formula, symmetry, system, theory, remark, calculated band gap [eV], lab value
A7 Sb, -, +0.75% biaxial strain in the (11-20) plane, DFT (PBEsol), -, 0.0, unstrained Sb (amorphous): band gap 0.1 eV
Mn, Fm-3m, at 6 GPa, DFT-LDA, doubtful, 0.0, "Mn (phase not stated) at ambient pressure: band gap 0 eV (a metal, no gap)"
rhombohedral MoWN2, R3, +2.4% biaxial strain in the (11-20) plane, DFT (PBEsol), -, 0.0, -
monoclinic TiSi2O6, C2, -, HSE06 hybrid DFT, -, 6.1, -
hexagonal Li3N, P6/mmm, +1% uniaxial strain along [0001], GW (G0W0 from PBEsol), doubtful: the differences between the cells may be largely numerical noise or rounding, 1.8, unstrained Li3N (P6/mmm): band gap 2.2 eV (300 K)
orthorhombic HfSiO4, Pmc2_1, -, HSE06@PBE, -, 6.5, HfSiO4 (amorphous): band gap 6.0 eV
tetragonal ZrHfO4, I-4m2, -, GW (G0W0 from PBE), -, 5.9, -
Fe, I4/mmm, -3.6% biaxial strain in the (110) plane, DFT (PBE), -, 0.0, "unstrained Fe (phase not stated): band gap 0 eV (a metal, no gap)"
trigonal Zr2HfPb3O9, P3m1, -, HSE06@PBE, -, 4.1, -
ZnGe2O5, P-1, -, LAK, -, 3.1, -
monoclinic TiZrO4, P2_1, -1.5% uniaxial strain along [010], DFT-LDA, -, 2.6, "unstrained TiZrO4 (alloy, Pbcn): band gap 3.65 eV (diffuse reflectance at room temperature)"
Ga3As2Bi, I-4m2, on the lattice of Ga3As2Sb, r2SCAN meta-GGA, -, 0.0, -